First-principles data

RuPt (space group P4/mmm) (+2.25% shear strain between [001] and [100]) was studied in r²SCAN, where its density of states within about 0.2 eV of the Fermi energy equals 1.335 states/eV per atom, its ⟨vF⟩ equals 4.857 10⁵ m/s, its elastic strain energy equals 4.985 meV atom⁻¹ and its shear stress component equals 4.806 GPa.
TiWAl₆ (space group C2/m) (-0.5% uniaxial strain along [100]) was studied in GGA-PBEsol, where its density of states within about 0.2 eV of the Fermi energy equals 0.236 states/eV per atom, its elastic strain energy equals 0.308 meV atom⁻¹ and its uniaxial stress σ (positive in tension) equals -1.258 GPa.
wurtzite MgTe (+3.6% shear strain between [1-100] and [11-20]) was studied in HSE, where its mean nearest-neighbour (NN) spacing equals 2.788 Å, its smallest first-neighbour distance of magnesium equals 2.788 Å and its longest Mg–X distance (X = first-shell neighbor) equals 2.804 Å.
L21 HfCo₂Sn was studied in GGA-PBEsol, where its ⟨vF⟩ equals 2.713 10⁵ m/s and its maximum spin magnetic moment on a single atom equals 1.051 Bohr magnetons.
Within GFN1-xTB (tight binding), TaPd₈ (space group I4/mmm) (remark: without LO-TO splitting) is found to have a top zone-centre optical mode of 194 cm⁻¹.
Ru₂Ni (space group Cmcm) was studied in r²SCAN, where its θD from elastic constants equals 506.8 K.
Mn₃Fe₂Co₂ (space group Fmmm) (+1.6% uniaxial strain along [001]) was studied in PET-OMat-S (machine-learned potential), where its mean atomic volume equals 11.3 Å3/atom.
KB₆ (space group Pm3̄m) was studied in PET-OMAD-S (machine-learned potential), where its mean atomic volume equals 10.6 Å3/atom.
TiSHCl (space group R3m) (on the lattice of ZrSHCl) was studied in PBEsol+DMFT, where its maximum dynamically screened moment of a d shell in the paramagnetic state equals 0.000 Bohr magnetons and its maximum equal-time d-shell moment equals 1.473 Bohr magnetons.
C2H6N10O2 (space group P-1) (+2% biaxial strain in the (001) plane, other dimensions held) was studied in rVV10, where its theoretical energy gap equals 3.18 eV.
SiSn (space group P-3m1) was studied in r²SCAN, where its lowest ω_opt(Γ) (< 0 if imaginary) equals 45.90 cm⁻¹.
Within M06-SX, tetradymite Bi₂Te₂S (+2.25% shear strain between [1-100] and [0001]) is found to have a theoretical energy gap of 0.82 eV. As measured, unstrained Bi2Te2S (R-3m) has a band gap of 0.22 eV (polycrystal, from the Seebeck coefficient against temperature).
Within PET-OMat-S (machine-learned potential), Ge₄Si₃C (space group R3m) (+3% biaxial strain in the (11-20) plane) is found to have an elastic strain energy of 18.09 meV atom⁻¹ and a mean biaxial stress (tension positive) of 4.704 GPa.
TaPt₃ (space group Pm3̄m) was studied in GGA-PBEsol, where its formation enthalpy equals -0.55 eV per atom.
NbWPtCu (space group Pmm2) (at 4 GPa) was studied in r²SCAN, where its density of states within about 0.2 eV of the Fermi energy equals 0.636 states/eV per atom and its ⟨vF⟩ equals 4.164 10⁵ m/s.
Hf₂PdSi₂ (space group C2/m) (on the lattice of Hf2CoSi2) was studied in r²SCAN, where its mean nearest-neighbour (NN) spacing equals 2.447 Å and its mean distance d_avg of the 4 nearest atoms from the Pd site equals 2.374 Å.
Within HSE06+BSE, Cs₂AlH₅ (space group P4/mmm) is found to have a binding energy E_bind of the lowest momentum-direct exciton of 0.893 eV, a spectral position of the lowest-energy bright exciton of 3.114 eV and an index of refraction at 589 nm (excitons included) of 1.966.
Within GGA-PBEsol, FeSi₂ (space group Fm3̄m) (+1.5% biaxial strain in the (111) plane) is found to have a density of states within about 0.2 eV of the Fermi energy of 0.862 states/eV per atom, a ⟨vF⟩ of 4.032 10⁵ m/s, an elastic strain energy of 3.488 meV atom⁻¹ and a mean biaxial stress (tension positive) of 3.056 GPa.
C₁₈H₁₀F₂N₂O₄ (space group P1̄) was studied in rVV10, where its formation enthalpy equals -0.34 eV per atom.
C7H8N4S (space group P21) (-3% biaxial strain in the (001) plane) was studied in rVV10, where its elastic strain energy equals 1.741 meV atom⁻¹ and its mean biaxial stress (tension positive) equals -1.090 GPa.
As10Te3 (space group R-3m) (at 6 GPa) was studied in r²SCAN+D3(BJ), where its mean atomic volume equals 21.3 Å3/atom.
Within GGA-PBEsol, ordered Sr₀.₂₅Ca₀.₇₅Au (space group P3m1) is found to have a lowest ω_opt(Γ) (< 0 if imaginary) of 29.27 cm⁻¹.
Within GGA-PBEsol, Au2Ni2TeO6 (space group C2/m) (remark: not the ground state) is found to have a formation enthalpy of -0.59 eV per atom.
Within r²SCAN+D4, B₆NP₅ (space group Pmm2) is found to have an E_onset (α = 10 μm⁻¹) of 3.777 eV, a reflectivity at 589 nm of 26.36 %, a refractive index at 589 nm of 3.110, an extinction coefficient k at 589 nm of 0.031, a refractive index at 193 nm of 4.197 and an extinction coefficient k at 193 nm of 2.813.